tsumoite (BiTe): calculated and measured properties

Lattice constant a. Experiment gives 6.47 Å (298 K), 4.422 Å (diffraction) and 4.433 Å (powder XRD). Calculations give 4.524 Å with rVV10, 4.423 Å with PBE+D3(BJ) and 4.429 Å with r2SCAN+D3(BJ).

Density. In the lab it is 8.23 g/cm³ (tsumoite) and 8.16 g/cm³ (tsumoite, natural mineral, directly measured). Calculations give 7.7 g/cm³ with r2SCAN, 8 g/cm³ with r2SCAN+rVV10, 8.53 g/cm³ with LDA, 7.695 g/cm³ with rVV10, 7.7 g/cm³ with PBE, 8.24 g/cm³ with vdW-DF-cx, 7.91 g/cm³ with r2SCAN+D4, 8.301 g/cm³ with PBE+D3(BJ), 8.01 g/cm³ with rev-vdW-DF2, 8.05 g/cm³ with optB86b-vdW and 8.31 g/cm³ with PBEsol.

Lattice constant c. Experiment gives 24.05 Å (tsumoite) and 23.97 Å (BiSe type). Calculations give 23.8 Å with PBE+D3(BJ), 24.5 Å with r2SCAN+D3(BJ) and 24.41 Å with rVV10.

Volume. Measurements give 33.94 Å³/atom (diffraction) and 33.89 Å³/atom (diffraction). Calculations give 33.88 Å³/atom with PET-OMat-S+D3(BJ) (machine-learned potential), 34.93 Å³/atom with r2SCAN+rVV10, 36.32 Å³/atom with rVV10, 33.9 Å³/atom with vdW-DF-cx, 34.89 Å³/atom with rev-vdW-DF2, 30.92 Å³/atom with GFN1-xTB (tight binding), 36.31 Å³/atom with PBE, 32.77 Å³/atom with LDA, 34.83 Å³/atom with PBE+D3, 33.63 Å³/atom with PBEsol, 33.67 Å³/atom with PBE+D3(BJ), 34.7 Å³/atom with optB86b-vdW, 36.27 Å³/atom with r2SCAN and 34.8 Å³/atom with PET-MAD-S 1.6+D3(BJ) (machine-learned potential).

Formation energy. Experiment gives -34 kJ/mol, or -0.1762 eV/atom (formation enthalpy, 298 K, EMF of concentration cells). Calculations give -0.199 eV/atom with PBE+D3(BJ), -0.187 eV/atom with rev-vdW-DF2, -0.181 eV/atom with LDA, -0.188 eV/atom with PBEsol, -0.235 eV/atom with PBE+D3, -0.225 eV/atom with r2SCAN, -0.226 eV/atom with r2SCAN+rVV10, -0.226 eV/atom with r2SCAN+D4, -0.187 eV/atom with optB86b-vdW, -0.184 eV/atom with vdW-DF-cx and -0.201 eV/atom with PBE.